Computed values

hybrid DFT (HSE06) gives SrCa2SnTe4 [Cm] a calculated band gap of 0.96 eV. DFT (r2SCAN) predicts that CsNbTe2 [P63/mmc] has a formation energy of -0.74 eV per atom. r²SCAN+rVV10 predicts that CrTa5Te4 [Cmmm] has a shear elastic modulus of 35 GPa and a modulus of elasticity in tension of 89 GPa. DFT (r2SCAN) gives Cs8HN21O [Pmm2] a bulk modulus B of 16 GPa. r²SCAN, at 300 K with vibrations predicts that the hafnium indium carbide Hf4In3C2 [P-6m2] has a V(300 K) from r2SCAN with phonon contributions of 18.77 A^3/atom. DFT (r2SCAN) predicts that a (0001)-oriented surface of calcium germanide Ca3Ge2 [R-3] (remark: may be polar) has a γ_surf of 0.75 J m⁻². r²SCAN+U predicts that Al2NaNi2O12SbSi2 [P-1] has a maximum local magnetic moment of 1.69 Bohr magnetons, a magnetization of 0.00 T and an E(lowest non-FM order) − E(FM) of -2 meV per magnetic atom. DFT (r2SCAN) predicts that the lutetium vanadium sulfide LuV6S8 [P-3m1] has a shear elastic modulus of 61 GPa and a modulus of elasticity in tension of 149 GPa. hybrid DFT (HSE06) gives O4PSn [C2/c] a mean atomic volume of 14.4 A^3/atom. Experimentally, ZrTe2 (P-3m1) has a density of 6.38 g/cm³. vdW-DF-cx gives zirconium(IV) telluride [P-3m1] a crystallographic density Dx of 6.65 g/cm3, a signed distance to the hull of all other phases (positive above) of -44 meV/atom and an electronic density of states at the Fermi level N(EF) of 0.35 per eV per atom. hybrid DFT (HSE06) predicts that As2Ba5NaO [I4/mcm] has a calculated band gap of 0.00 eV. DFT (r2SCAN) predicts that the niobium tungsten boride NbW2B [Pmmn] has a shear elastic modulus of 177 GPa and a modulus of elasticity in tension of 444 GPa. r²SCAN+U predicts that V_{O}⁰ in Mn8O33Sb16 [P1] has a M_tot(with vacancy) − M_tot(pristine) of 0.00 Bohr magnetons. DFT (r2SCAN) predicts that the thallium gadolinium selenide TlGdSe2 [R-3m] has a bulk modulus B of 42 GPa. DFT (r2SCAN) predicts that HP1-silicon(IV) sulfide has a shear elastic modulus of 8 GPa and a modulus of elasticity in tension of 19 GPa. DFT (r2SCAN) predicts that the calcium rhodium hydride CaRhH3 [Pm-3m] has a crystallographic density Dx of 5.04 g/cm3, a cohesive energy (E_coh) of 3.56 eV per atom and an electronic density of states at the Fermi level N(EF) of 0.167 per eV per atom. DFT (r2SCAN) predicts that AuHf2O12P3 [R-3c] has a net spin moment of 0.00 μB per atom. BEEF-vdW, on RPBE's structures predicts that the (10-11) surface of RhOs3Te8 [R-3] (slab: large) has a ΔE_ads of H* (DFT, BEEF-vdW) of -0.59 eV, a ΔE_ads of O* (DFT, BEEF-vdW) of 1.07 eV and a difference in adsorption energies ΔE_ads(H) − ΔE_ads(O) at the BEEF-vdW level of -1.65 eV. DFT (r2SCAN) predicts that Zn14InGa3O20 [P21/m] has a formation energy of -1.73 eV per atom. Experimentally, BiInS3 (Pnma) has a band gap of 1.3 eV (film, 500 nm, optical absorption). hybrid DFT (HSE06) predicts that the bismuth indium sulfide BiInS3 [Pnma] has a calculated minimum direct band gap of 2.36 eV and a calculated energy gap including spin-orbit interaction of 1.96 eV. hybrid DFT (HSE06) gives BCr2O6V [Pnma] a calculated band gap of 2.92 eV. DFT-PBEsol gives the titanium molybdenum nitride Ti2Mo2N3 [Cmmm] a mean atomic volume of 10.4 A^3/atom. DFT (r2SCAN) predicts that chromium(III) carbodiimide [R-3c] has a maximum local magnetic moment of 2.48 Bohr magnetons, a magnetization of 0.57 T and an E(lowest non-FM order) − E(FM) of 22 meV per magnetic atom. r²SCAN+U gives the manganese aluminum chromium oxide MnAl4Cr3O12 [P-1] a net spin moment of 0.00 μB per atom. DFT (r2SCAN) gives WMo3N6 [P63/mcm] (face: (0 0 1), rich: N) a (001) surface energy γ for the lowest-energy termination at the nitrogen-rich limit of 2.25 J m⁻². r²SCAN+rVV10 predicts that the mercury telluride Hg7Te [P-4m2] has a formation energy of 0.03 eV per atom. DFT (r2SCAN) gives mercury titanate [C2/m] a crystallographic density Dx of 7.11 g/cm3 and a cohesive energy (E_coh) of 4.87 eV per atom. r²SCAN+rVV10 predicts that the gallium aluminum nitride GaAl4N5 [R3m] has a mean atomic volume of 10.6 A^3/atom. DFT (r2SCAN) gives the chromium titanium nitride CrTiN2 [R-3m] a bulk modulus B of 280 GPa. DFT (r2SCAN) predicts that B3LiO9SiSr2 [P63/m] has a self-trapping energy of the hole polaron of 0.68 eV and a STH level depth of 2.10 eV. r²SCAN+rVV10 gives the gadolinium indium selenide GdIn13Se21 [R3] (remark: the magnetic order is undecided) a net spin moment of 0.20 μB per atom. DFT (r2SCAN) gives the Hf-Ru-In compound Hf2Ru3In2 [I4/mmm] a net spin moment of 0.00 μB per atom.